Computed values

With r²SCAN+U, we obtain for double perovskite Ba2NiMoO6 (space group Fm-3m) a largest atomic moment of 1.72 μB, a magnetisation of 0.00 T and a lead of parallel spins over the best other order of -14 meV per magnetic atom. In the lab, Ba2NiMoO6 (Fm-3m) shows an ordered moment of 2.04 μB (for Ni, neutron powder diffraction).
With r²SCAN, we obtain for AlMoNb2 (space group P4_2/mmc) a shear modulus of 68 GPa and a Young's modulus of 182 GPa.
With r²SCAN, we obtain for the (100) surface of bismuth pyrotitanate (Bi2Ti2O7) (space group Ima2) a surface energy of 0.76 J/m².
With rev-vdW-DF2, we obtain for Y3C (space group Immm) an energy of formation of -0.21 eV per atom.
Calculations on Cr2MnO6 (space group P4_2/mnm) with r²SCAN yield a volume of 9.3 Å³ per atom.
Calculations on MoNbTiSb2Te5 (space group Cm) (temperature: 600, bands: hse06, doping: 21) with Boltzmann transport with scattering in proportion to the density of states (r²SCAN's bands fitted to HSE06's, with spin-orbit coupling) yield a Seebeck coefficient with 10²¹ electrons per cm³ at 600 K, with scattering in proportion to the density of states of -54 μV/K and a Seebeck coefficient with 10²¹ holes per cm³ at 600 K, with scattering in proportion to the density of states of 42 μV/K.
Calculations on Ga2ZnON2 (space group P3m1) (temperature: 300) with r²SCAN yield a lattice thermal conductivity in its best direction at 300 K by the Boltzmann equation in r2SCAN of 52.19 W/(m K), a mean lattice thermal conductivity with one isotope of each element at 300 K by the Boltzmann equation in r2SCAN of 48.64 W/(m K), a share of the heat-carrying phonons' scattering that is by four-phonon collisions at 300 K by the Boltzmann equation in r2SCAN of 7.5 %, a free path beyond which half of the heat is carried at 300 K by the Boltzmann equation in r2SCAN of 84.4 nm, a lattice thermal conductivity along a at 300 K by the Boltzmann equation in r2SCAN of 52.19 W/(m K) and a lattice thermal conductivity along b at 300 K by the Boltzmann equation in r2SCAN of 52.19 W/(m K).
Calculations on CuPd2Li3H9 (space group P4/mmm) with r²SCAN yield a density of 4.16 g/cm³, an energy above competing phases of 40 meV/atom, a cohesive energy of 2.75 eV/atom and a states at Fermi level of 0.09 per eV per atom.
Calculations on PtTe (space group P-3m1) (spin-orbit: if heavy) with the bands' velocities (r²SCAN, with PBEsol's spin-orbit correction) yield a plasma energy in r2SCAN, with any correction for spin-orbit coupling of 4.11 eV.
Calculations on strontium diazenide (SrN2) (space group I4/mmm) with r²SCAN yield a mean linear thermal expansion at 300 K in the full quasi-harmonic approximation by r2SCAN of 19.7 10⁻⁶/K, a share of the positive part of the expansion at 300 K that modes with a negative Grüneisen parameter cancel, by r2SCAN of 0.00 % and a product of Young's modulus and the square of r2SCAN's mean linear expansion at 300 K of 31.2 J/(m³ K²).
With r²SCAN, we obtain for thallium antimonide (TlSb) (space group Fm-3m) a shear modulus of 15 GPa and a Young's modulus of 40 GPa.
With r²SCAN, we obtain for BiLaSr4Te4 (space group I4/m) a shear modulus of 24 GPa and a Young's modulus of 58 GPa.
Calculations on ZnCd2As6 (space group F222) with r²SCAN+rVV10 yield an energy of formation of -0.13 eV per atom.
With r²SCAN, we obtain for the (101) surface of ZnGaGeN3 (space group P21) an ionization potential of 5.84 eV.
With r²SCAN, we obtain for MgCoRhS4 (space group Imma) a density of 4.25 g/cm³, an energy above competing phases of 54 meV/atom and a cohesive energy of 4.22 eV/atom.
With r²SCAN, we obtain for YIn5N6 (space group P3m1) an energy of formation of -0.36 eV per atom.
With r²SCAN+rVV10, we obtain for ordered W0.5Mo0.5S2 (space group Pmmn) a bulk modulus of 56 GPa.
Calculations on BiSiSe3 (space group R-3) with r²SCAN+rVV10 yield a density of 5.75 g/cm³, an energy above competing phases of -29 meV/atom and a cohesive energy of 3.57 eV/atom.
With r²SCAN+rVV10, we obtain for neodymium magnesium titanate (Nd2MgTiO6) (space group P2_1/c) a bulk modulus of 171 GPa.
Calculations on half-Heusler PdScSb (gap: HSE06, wavelength: 248, period: 100, width: 30, height: 150) with r²SCAN with the gap of HSE06, with independent particles yield a film's refractive index n at 248 nm of 2.12 and a film's extinction coefficient k at 248 nm of 2.20.
Calculations on Ba6SrThB6O18 (space group R-3) with PBE0 yield a calculated least direct gap of 6.85 eV, a calculated band gap with spin-orbit coupling of 6.74 eV, a density of 5.05 g/cm³ and an energy above competing phases of 16 meV/atom.
With r²SCAN+rVV10, we obtain for γ-silver iodide a shear modulus of 4 GPa and a Young's modulus of 12 GPa. Measurements on AgI (β, P63mc) find a shear modulus of 4.4 GPa and a Young's modulus of 12 GPa.
Calculations on K2Na2InAl3Bi4Sb12 (space group Pm) with r²SCAN+rVV10 yield a volume of 32.7 Å³ per atom.
With r²SCAN, we obtain for W2NaN3 (space group P6_3/mmc) a volume of 10.5 Å³ per atom.
Calculations on Gd2GeO5 (space group P21/c) with r²SCAN yield a volume of 13.7 Å³ per atom.
Calculations on α-lead dioxide with r²SCAN yield a calculated band gap of 0.00 eV. In the lab, PbO2 (β, P42/mnm) shows an optical gap of 1.7 eV.
Calculations on Ti8N7 (space group Fm-3m) with r²SCAN yield a resistivity at 300 K of a square wire 8 nm wide in r2SCAN of 58.0 μΩ cm.
Calculations on the (100) surface of VTa3Sr4O12 (space group P4/mnc) with r²SCAN yield a work function of 2.80 eV.
Calculations on Tl12GeO16Te4 (space group I-43m) with HSE yield an energy of formation of -0.79 eV per atom.
Calculations on Lu3O4F (space group C2/m) (temperature: 300) with Boltzmann equation in r²SCAN yield a mean lattice thermal conductivity in r2SCAN at 300 K of 2.11 W/(m K), a mean width of the phonons, as a share of their frequency, in r2SCAN at 300 K of 5.2 % and a share of the lattice thermal conductivity that is tunnelling between modes at 300 K by the Boltzmann equation in r2SCAN of 36.07 %.
With r²SCAN, we obtain for SnSb2F12 (space group Pa-3) a quadrupole splitting of ¹¹⁹Sn of 0.23 mm/s.
Calculations on the (01-12) surface of lanthanum oxide (La2O3) (space group R-3c) with r²SCAN yield an ionization potential of 3.98 eV.